First-principles data

* C₅H₆N₂OSe in P2₁/c: DFT-HSE06 theoretical electronic band gap 3.2 eV
* Cs₅H₃Br₂ in C2/m: r²SCAN+rVV10 CBM effective mass 1.00 m₀
* MgCdTe₂ in P3m1: DFT-HSE06 theoretical electronic band gap 2.2 eV
* CsNaMgTe2 in C2/m: r²SCAN+rVV10 shifted to the HSE06 gap direct absorption onset at α = 1 μm⁻¹ 3.02 eV, theoretical absorption onset relative to the band gap 0.17 eV, direct absorption onset at α = 10 μm⁻¹ 3.82 eV, direct absorption coefficient at 589 nm 0.00 per μm, maximum theoretical PV efficiency for a 0.5-micrometer-thick absorber (direct absorption only) 4.7 %
* Sr₃Au₂Si₄ in C2/m: DFT-r2SCAN ⟨V_Bader⟩(Sr) 19.3 Å³, ⟨V_Bader⟩(Au) 30.7 Å³, ⟨V_Bader⟩(Si) 24.2 Å³
* ScCr2C2 in Fddd: DFT-r2SCAN average Bader charge of Sc 1.62 e, average Bader charge of Cr 0.94 e, average Bader charge of C -1.75 e
* MnFe₆Ge₆ in Immm: r²SCAN + SOC MCA constant 0.76 MJ/m³, magnetocrystalline anisotropy (MCA) 0.12 meV per magnetic atom, anisotropy field B_a 1.7 T, magnetic hardness parameter √(K/(μ₀M_s²)) 0.86, theoretical (BH)_max 255 kJ/m³, magnetization due to electron spin 1.13 T
* Y₅Cu₄Au in P4/mmm: DFT-r2SCAN average Bader charge of Y 1.55 e, average Bader charge of Cu -1.50 e, average Bader charge of Au -1.75 e
* LuFe2Si2 in I4/mmm: DFT-r2SCAN shear modulus 69.6 GPa, Young's modulus of elasticity 178 GPa, negative ratio of transverse to axial strain 0.28, mass per unit volume 7.61 g/cm3, bulk modulus (K) 133 GPa, universal elastic anisotropy (A_U) 0.91
* Pb₄LaSb₃O₁₃ in R3m: DFT-r2SCAN ⟨V_Bader⟩(Pb) 22.5 Å³, ⟨V_Bader⟩(La) 18.3 Å³, ⟨V_Bader⟩(Sb) 9.0 Å³, ⟨V_Bader⟩(O) 14.0 Å³
* Ba₂Pt₃AuSb₄ in P4̄m2: r²SCAN+rVV10 theoretical fundamental gap including spin–orbit effects 0.00 eV
* Li3TlMg4F12 in Im-3: DFT-r2SCAN distance between the nearest lithium and fluorine atoms 2.00 Å, distance between the nearest magnesium and fluorine atoms 2.01 Å, distance between the nearest thallium and fluorine atoms 2.76 Å
* YFePt₆ in P4/mmm: r²SCAN + SOC MCA constant -4.58 MJ/m³, magnetocrystalline anisotropy (MCA) -3.7 meV per magnetic atom, magnetization due to electron spin 0.47 T
* HfMn₃Pd₁₂ in P4/mmm: DFT-r2SCAN volume 15 Å3/atom
* LiFe₃O₄ in P1̄: DFT-HSE06 theoretical lowest direct bandgap 1.40 eV
* TiPd₄Pt in Cmmm: DFT-r2SCAN ρλ along the worst axis 14.8 ×10⁻¹⁶ Ω m²
* dhcp Pd: DFT-r2SCAN stiffness matrix element C11 278 GPa, stiffness matrix element C12 146 GPa, stiffness matrix element C13 131 GPa, stiffness matrix element C33 281 GPa, stiffness matrix element C44 41.0 GPa
* Mn3Ni2Si in Fd-3m: DFT-r2SCAN net magnetization 0.65 T, spin polarisation P(E_F) 15 %
* K3Cu8Se6 in C2/m: DFT-r2SCAN volume 20 Å3/atom [measured: volume = 20.26 Å³/atom (150 K, diffraction)]
* RbCuTiS3 in P21/m: DFT-r2SCAN CBM effective mass 1.30 m₀
* C₇H₈N₄S in P2₁: r²SCAN+rVV10 stiffness matrix element C46 -1.3 GPa
* La₃Rh₆Sb₂ in Im3̄m: DFT-r2SCAN density of states at the Fermi level with spin-orbit coupling 0.45 per eV per atom
* Sr₈GaAl₂ in C2/m: DFT-r2SCAN stiffness matrix element C11 32.4 GPa, stiffness matrix element C12 12.1 GPa, stiffness matrix element C13 9.5 GPa, stiffness matrix element C22 43.6 GPa, stiffness matrix element C23 13.4 GPa, stiffness matrix element C33 36.3 GPa
* SrLaPt4 in F-43m: DFT-r2SCAN density of electronic states at ε_F 0.75 per eV per atom